Ga₂Se₂Te (I4₁md, tetragonal), (001) plane strained biaxially by +0.75%
functional: SOGGA
volume per atom: 28 A^3/atom
experiment: unstrained Ga2Se2Te (I41md): volume 28.26 Å³/atom (diffraction)

Cs2KInH4 (Cm)
functional: WC
CBM effective mass: 0.56 mₑ